Computed values

In experiments on unstrained Mo0.5W0.5S2 (alloy, 2H, P63/mmc), the smallest direct gap is 1.94 eV (80 K, reflectance spectroscopy). We ran LDA on WMoS4 (P-3m1, trigonal) (+1.5% biaxial strain in the (0001) plane, other dimensions held) and found that its calculated lowest direct bandgap is 1.408 eV. When a sheet of WMoSe3Te (-1.5% uniaxial strain along a shortest lattice vector) is calculated with PBEsol, the lattice parameter along the a axis is 3.271 Å, the unit-cell edge length b is 5.761 Å, the mean nearest-neighbour distance is 2.545 Å, the thickness excluding van der Waals radii is 3.560 Å, the smallest first-neighbour distance of molybdenum is 2.513 Å and the d_max from Mo to its first coordination shell is 2.684 Å. We ran RPBE on Cr2CoGa (Fm-3m, cubic) (at 3 GPa) and found that its volume is 12.9 Å³/atom. In experiments on ZrPtSi (Pnma), the volume is 16.17 Å³/atom (295 K, diffraction). We ran SevenNet-l3i5 (machine-learned potential) on ZrPtSi (Pnma, orthorhombic) and found that its volume is 16.6 Å³/atom. We ran PBE+D3(BJ) on 2H-SnS2 (P-3m1) (+5.4% shear strain between [1-100] and [0001]) and found that its ΔE vs. the undeformed cell is 2.017 meV/atom and its shear stress σs is 0.486 GPa. When SrGd2Se4 (I-42d, tetragonal) is calculated with PBE+U, the net magnetic moment μ is 0.00 μB per atom. We ran PBEsol on Co3Al2GeO8 (Imm2) (-0.75% uniaxial strain along [100]) (remark: doubtful) and found that its DOS within ~0.4 eV of EF is 0.426 states/eV per atom and its spin polarisation of the electronic states near the Fermi level is -3.24 %. When InGa6AlN8 (P-42m) (-1.2% biaxial strain in the (001) plane) is calculated with PBE, the lattice strain perpendicular to the (001) planes is 1.261 %. When sodium bismuth tetrafluoride (R-3m, rhombohedral) is calculated with LDA (remark: doubtful), the harmonic average of the effective mass of holes over crystal directions is 3.716 m_0. We ran PBE on PbCdS2 (R3m, rhombohedral) and found that its lattice parameter along the a axis is 4.244 Å, its unit-cell edge length c is 23.54 Å, its density is 5.206 g cm⁻³ and its mean nearest-neighbour distance is 2.638 Å. We ran LDA on MgGa2As2 (R-3m) and found that its formation energy per atom is -0.33 eV atom⁻¹. When Li2ZrN2 (P-3m1) is calculated with PW91, the calculated E_gap is 1.77 eV. We ran PBEsol on GeSi3 (P3m1, trigonal) (-2.4% biaxial strain in the (0001) plane) and found that its volume is 19.8 Å³/atom. When InGa5Al2N8 (I-4m2, tetragonal) (+1% biaxial strain in the (001) plane) is calculated with GFN1-xTB (tight binding), the volume is 13.4 Å³/atom. We ran rev-vdW-DF2 on MoVS4 (P-6m2, hexagonal) (at 2 GPa) and found that its volume change is -3.799 %. When Sn4C3Ge (P3m1, trigonal) is calculated with LDA, the DOS within ~0.2 eV of EF is 0.176 states/eV per atom. When Mo2CrN3 (P-6m2, hexagonal) is calculated with LDA, the calculated E_gap is 0.00 eV. Experimentally, unstrained MnNi (L1_0, P4/mmm) has a band gap of 0 eV (a metal, no gap). We ran PBEsol on B2 MnNi (-1.2% biaxial strain in the (110) plane) (remark: not the ground state) and found that its calculated E_gap is 0.00 eV. When PdPtNi6 (P4/mmm, tetragonal) is calculated with PET-OMat-S (machine-learned potential), the formation energy per atom is -0.03 eV atom⁻¹. When BaRu2P2 (I4/mmm, tetragonal) (on the lattice of BaRu2As2) is calculated with revPBE, the DOS within ~0.2 eV of EF is 0.347 states/eV per atom. Measurements on NiI2 (R-3m) find an ordered moment of 1.6 μB (for Ni, at 4.2 K). We ran WC on CdCl2-type nickelous iodide (remark: not the ground state) and found that its maximum site-projected spin moment is 1.247 μ_B. When Mn6ZnGeC2 (P4/mmm, tetragonal) (+0.5% uniaxial strain along [001]) is calculated with AM05, the net magnetic moment μ is 0.77 μB per atom. When KAg2TaS4 (I-42m) is calculated with PBE, the formation energy per atom is -0.72 eV atom⁻¹. When SrBaTi2O6 (P4/mmm, tetragonal) (-2% biaxial strain in the (001) plane) is calculated with r²SCAN+D3(BJ), the harmonic average of the effective mass of holes over crystal directions is 1.169 m_0, the ΔE vs. the undeformed cell is 12.50 meV/atom and the mean in-plane stress (negative in compression) is -8.537 GPa. We ran rSCAN on Ga3AlP4 (Amm2, orthorhombic) and found that its calculated E_gap is 1.89 eV. When SrTiO3 (Imma) (-0.5% uniaxial strain along [100]) is calculated with CHGNet 0.3.0 (machine-learned potential), the ΔE vs. the undeformed cell is 0.206 meV/atom and the uniaxial stress (tension positive) is -1.085 GPa. When Cs6OCl4 (R-3c, rhombohedral) is calculated with HSE06, the calculated E_gap is 3.08 eV. When Sb2S (P4/nmm) is calculated with r²SCAN+rVV10, the DOS within ~0.2 eV of EF is 0.503 states/eV per atom. We ran PBEsol on B1 magnesium monosulfide (+2% biaxial strain in the (001) plane) and found that its calculated E_gap is 2.54 eV. We ran PBEsol on PdCuAuSn (F-43m, cubic) (at 5 GPa) and found that its lattice parameter along the a axis is 6.285 Å, its density is 12.99 g cm⁻³, its mean nearest-neighbour distance is 2.722 Å and its ⟨d⟩ from the Au site to its 8 NNs is 2.722 Å. We ran r²SCAN+D3(BJ) on Sn2GeSe6 (P-31m) (+2.4% biaxial strain in the (0001) plane) and found that its ΔE vs. the undeformed cell is 11.97 meV/atom and its mean in-plane stress (negative in compression) is 3.076 GPa. We ran GFN1-xTB (tight binding) on GeSi11 (Cm, monoclinic) and found that its harmonic average of the effective mass of holes over crystal directions is 0.366 m_0.